First-principles data

- tetragonal CaCu₂O₄ in I4₁/a, keeping the SrCu₂O₄ lattice: HSE06 theoretical E_gap 2.07 eV
- trigonal In₅GaP₅As in P3m1, (112̄0) plane strained biaxially by -1%: PBEsol (remark: without LO-TO splitting) highest optical phonon frequency at Γ 361 cm⁻¹
- HfPtAgCu in I-4m2: PBEsol elastic modulus C13 157.1 GPa, elastic modulus C33 250.9 GPa, elastic modulus C44 79.08 GPa, intraband plasma frequency ωp (isotropic average) 3.258 eV, Drude ħω_p (ab-plane component) 3.660 eV, intraband plasma frequency ωp (E ∥ c) 2.249 eV
- Ba2LaZrO6 in C2/m, -2.4% uniaxial strain along [010]: r2SCAN length of lattice vector a 10.72 angstrom, lattice parameter b 6.018 angstrom, c 6.291 angstrom, density ρ 5.988 g/cm3, average distance from each atom to its closest neighbor 2.242 angstrom, distance from zirconium to the closest atom in its first coordination shell 2.090 angstrom
- trigonal InAlP₂ in P3m1, -0.75% uniaxial strain parallel to [0001]: PBEsol theoretical Eg^dir 1.573 eV [measured: In0.5Al0.5P (zincblende random alloy, F-43m): smallest direct gap = 2.6 eV (film, low-temperature optical absorption)]
- CoN in F-43m, at 12 GPa: PBEsol (remark: without LO-TO splitting) highest optical phonon frequency at Γ 685 cm⁻¹
- triclinic BaCaP₂As₂ in P1̄: HSE06 theoretical E_gap 0.00 eV
- trigonal BaMnWO₆ in P312, +1% uniaxial strain parallel to [112̄0]: PBEsol+U total magnetic moment per atom 0.33 μ_B/atom
- L12 Pd₃Au: PBEsol+DMFT largest long-lived d-shell local moment in the paramagnetic state 0.109 μB, largest instantaneous d-shell moment m_inst 0.698 μB, quasi-particle mass in units of the bare band mass 1.206
- RbBr3 in P-1: HSE06 cell volume per atom 45.3 Å³/atom
- trigonal NaLiPdF₆ in P312: HSE06 (remark: doubtful: it includes the strain energy of another functional's geometry) ΔEf -2.16 eV per atom
- trigonal SrCdS₂O₈ in P3̄m1: HSE06 theoretical E_gap 6.08 eV
- HfSnGe2O8 in I-4: PBEsol (remark: doubtful) directional harmonic mean hole mass ⟨1/mh*⟩⁻¹ 4.632 m_e
- monoclinic MnCoNi₂Te₈ in C2/m: PBEsol+SOC (remark: not the ground state) D(E) averaged from about 0.4 eV below to about 0.4 eV above EF 0.583 states/eV per atom, maximum site-projected spin moment 2.941 μB, maximum absolute local orbital moment 0.064 μB
- triclinic BeCdHg₃Te₅ in P1: PBEsol cell volume per atom 31.4 Å³/atom
- tetragonal Ti₄Cu in I4/mmm: PBEsol basal-plane ρλ 11.62 10⁻¹⁶ Ω m², ρ0 × λ (∥ c) 18.04 10⁻¹⁶ Ω m², isotropic Poisson ratio (VRH) 0.324, speed of sound (longitudinal, polycrystalline) 5.867 km/s, aggregate shear-wave velocity VS 2.994 km/s, Debye temperature ΘD from the average sound velocity 400.3 K
- rhombohedral SrPbSe₂ in R3̄m: PET-MAD-S 1.6 (machine-learned potential) ΔEf -1.53 eV per atom
- Ti5In in P-62m, +1% biaxial strain in the (0001) plane, other dimensions held: HSE06 softest optical mode frequency at q = 0 (negative if unstable) 107.7 cm⁻¹
- SnCl4 in I-42m: PBEsol0 theoretical E_gap 5.69 eV
- Na2LaO6I in R-3, -1% biaxial strain in the (11-20) plane: LDA theoretical Eg^dir 2.719 eV
- rhombohedral Na₄HgP₂ in R3̄m: HSE06 theoretical Eg^dir 1.766 eV
- cubic ZnPd₃Cu₄ in Im3̄m: r2SCAN density ρ 10.16 g/cm3, average distance from each atom to its closest neighbor 2.569 angstrom, length of lattice vector a 5.932 angstrom, average bond length from Pd to its 8 closest atoms 2.569 angstrom, average bond length from Zn to its 8 closest atoms 2.569 angstrom
- Cs2SeF2Br3Cl in Fmm2: r2SCAN ω_max(Γ) of the simulation cell 449.1 cm⁻¹
- tetragonal BaLaCa₂Pt in P4/mmm, keeping the BaSrCa₂Pt lattice: PBEsol D(E) averaged from about 0.2 eV below to about 0.2 eV above EF 0.866 states/eV per atom, intraband plasma frequency ωp (isotropic average) 2.633 eV, Drude ħω_p (ab-plane component) 2.494 eV, intraband plasma frequency ωp (E ∥ c) 2.892 eV, orientation-averaged ρλ product 27.58 10⁻¹⁶ Ω m², basal-plane ρλ 30.82 10⁻¹⁶ Ω m²
- orthorhombic CdHg₂S₃ in Imm2: PET-OMat-S (machine-learned potential) ΔEf -0.30 eV per atom
- monoclinic GaAl₃As₂PSb in Pm, (001) plane strained biaxially by +1%, remaining dimensions unchanged: GFN1-xTB (tight binding) strain energy Es 2.213 meV per atom, average of the two in-plane principal stresses (tension taken as positive) 1.497 GPa
- trigonal BaCaAu₂Zn₂ in P3̄m1: r2SCAN D(E) averaged from about 0.2 eV below to about 0.2 eV above EF 0.573 states/eV per atom
- NbAgIn2 in P4/mmm: PBEsol softest optical mode frequency at q = 0 (negative if unstable) 104.2 cm⁻¹, ρph(300 K) in the ab plane 11.01 μΩ·cm, phonon-limited resistivity along the c axis at room temperature 9.681 μΩ·cm, electron-phonon interaction constant lambda 0.150, conduction-electron mean free path at room temperature 21.74 nm
- trigonal Ga₅Al₃TeSe₇ in P3m1, (0001) plane strained biaxially by -2.25%, remaining dimensions unchanged: HISS+SOC theoretical Eg^dir 1.414 eV
- tetragonal GeSi₅ in I4̄m2, under 1 GPa: r2SCAN (remark: without LO-TO splitting) highest optical phonon frequency at Γ 511 cm⁻¹
- triclinic NaCuHgSiSSe₃ in P1: r2SCAN cell volume per atom 24.1 Å³/atom
- rocksalt silver chloride, +0.8% uniaxial strain parallel to [111]: PBEsol theoretical Eg^dir 3.030 eV [measured: unstrained AgCl (Fm-3m): smallest direct gap = 5.15 eV]